Simulation summary

| compound | symmetry | case | theory | remark | result | measured |
|---|---|---|---|---|---|---|
| Ta4NbVC4 | C2/m | - | MS2 | - | density of states within about 0.2 eV of the Fermi level 0.345 states/eV per atom | - |
| ordered ZnS0.5Se0.5 | P3m1 | -1.2% biaxial strain in the (0001) plane | DFT (PBEsol) | - | calculated smallest direct gap 1.388 eV | - |
| Ti3Ta3Al2C4 | P3m1 | +0.5% biaxial strain in the (10-10) plane | DFT (PBEsol) | - | volume 12.8 Å³/atom | - |
| In2GaP3 | Cm | - | MACE-MPA-0 (machine-learned potential) | - | elastic Debye temperature 310.8 K | - |
| TaV2ReS8 | P2/m | on the lattice of TaW2ReS8 | rev-vdW-DF2 | - | density of states within about 0.4 eV of the Fermi level 0.579 states/eV per atom | - |
| Mn3PO7 | R3m | - | MACE-MPA-0 (machine-learned potential) | - | elastic constant C44 14.30 GPa; Poisson's ratio (Hill average) 0.442; longitudinal speed of sound in a polycrystal 6.047 km/s; transverse speed of sound in a polycrystal 1.951 km/s; elastic Debye temperature 286.1 K | - |
| Ba2O3 | I41md | - | DFT (r2SCAN) | - | volume 19.2 Å³/atom | - |
| Zr2Se3S3 | - | sheet, +2% biaxial strain in its plane | DFT (LDA) | doubtful | electron affinity 4.90 eV | - |
| Zn2HfGeO6 | R3 | - | DFT (PBEsol) | - | hole mass (harmonic mean over directions) 3.465 m_e | - |
| BiGa2N3 | Imm2 | - | PBE+D3 | - | formation energy 0.02 eV/atom | - |
| Mg2ZnO3 | C2/m | C2/m order with 44% unlike pairs | revTPSS | doubtful: it includes the strain energy of another functional's geometry | energy relative to the C2/m order with 50% unlike pairs 2.182 meV/atom | - |
| Ga2Al3P2As3 | Imm2 | -1% biaxial strain in the (100) plane | HSE06@PBE | - | calculated band gap 2.01 eV | - |
| BaAl2B2O7 | R32 | +3% biaxial strain in the (0001) plane, other dimensions held | revPBE+D3 | doubtful | hole mass (harmonic mean over directions) 4.913 m_e | - |
| ordered CuS0.5Se0.5 | P-6m2 | at 6 GPa | DFT (PBE) | - | density of states within about 0.4 eV of the Fermi level 0.321 states/eV per atom | - |
| ZrNBr | - | two-dimensional (2D) nanosheet, +2% biaxial strain in its plane | PET-OMAD-S+D3(BJ) (machine-learned potential) | - | energy relative to the unstrained cell 10.27 meV/atom; mean in-plane stress, positive in tension 4.205 N/m | - |
| HfZrSnSe6 | P3m1 | - | SevenNet-0 (machine-learned potential) | - | volume 24.9 Å³/atom | - |
| ordered Sn0.5Ge0.5O | Pnma | - | rev-vdW-DF2 | - | volume 16.6 Å³/atom | - |
| CoZnO2 | P3m1 | - | DFT (PBE) | doubtful | density of states within about 0.4 eV of the Fermi level 0.464 states/eV per atom; spin polarisation near the Fermi level -66.51 % | - |
| BeReN2 | P63/mmc | - | DFT (r2SCAN) | - | formation energy -0.15 eV/atom | - |
| ordered Cd0.5Zn0.5Te | R3m | - | HSE06@PBE | - | calculated band gap 1.45 eV | - |
| fcc Cu | - | - | DFT (PBEsol) | doubtful | shear modulus (Hill average) 62.24 GPa; Young's modulus (Hill average) 166.9 GPa; elastic constant C11 217.4 GPa; elastic constant C12 154.0 GPa; elastic constant C44 97.54 GPa; Poisson's ratio (Hill average) 0.341 | shear modulus = 48 GPa (polycrystal, 293 K), Young's modulus = 129.8 GPa (298 K, OFHC grade), C11 = 168.3 GPa (single crystal, 298 K), C12 = 121.4 GPa (cubic, single crystal, 298 K), C44 = 75.1 GPa (A1, single crystal, 298 K, adiabatic), Poisson's ratio = 0.35 (298 K) |
| KMn4F13 | I-4 | - | PBE+U | - | volume 13.0 Å³/atom | - |
| Cr2O3 | R-3c | +1% biaxial strain in the (10-10) plane | DFT (PBEsol) | doubtful | hole mass (harmonic mean over directions) 2.404 m_e | - |
| LaNi4Cu | P-6m2 | +1% uniaxial strain along [0001] | DFT (PBE) | doubtful | net magnetic moment 0.10 μB/atom | - |
| La2IrIn8 | P4/mmm | +1.2% biaxial strain in the (001) plane | optB88-vdW | - | volume 26.4 Å³/atom | unstrained La2IrIn8 (P4/mmm): volume = 24.79 Å³/atom (293 K, diffraction) |
| Ca2TiSnO6 | P4/mmm | - | DFT (PBEsol) | doubtful | mean electron effective mass 1.74 m_e | - |
| GeSi2 | Imm2 | +1.6% biaxial strain in the (001) plane, other dimensions held | DFT (LDA) | without LO-TO splitting | highest zone-center phonon frequency 472 cm-1 | - |
| SnBi2Te4 | - | two-dimensional (2D) nanosheet | hybrid DFT (HSE06) | - | electron affinity 4.26 eV | - |
| tetragonal FeTe | P4/nmm | - | DFT (LDA) | - | density of states within about 0.2 eV of the Fermi level 0.669 states/eV per atom; mean Fermi velocity 3.264 10⁵ m/s; spin polarisation near the Fermi level 28.81 %; largest spin moment on one atom 2.354 μB | ordered moment = 2 μB (for Fe) |
| Hf3CN2 | P2/m | - | DFT (r2SCAN) | - | lattice constant a 5.581 Å; lattice constant b 3.218 Å; lattice constant c 7.885 Å; density 13.50 g/cm³; mean distance to the nearest neighbour 2.261 Å; β of the conventional cell 90.05 ° | - |
| Na2ThF6 | P-62m | - | SevenNet-0 (machine-learned potential) | - | lowest optical phonon at the zone centre (negative if imaginary) -55.69 cm⁻¹ | - |
| monoclinic LiYO2 | P21/c | - | DFT (PBE) | - | lattice constant a 6.249 Å; lattice constant b 6.130 Å; lattice constant c 6.347 Å; density 4.028 g/cm³; mean distance to the nearest neighbour 1.996 Å; β of the conventional cell 119.9 ° | a = 6.116, b = 6.189, c = 6.197 Å (structure determination, on the paper's own axes); LiYO2 (phase not stated): density = 4.12 g/cm³ |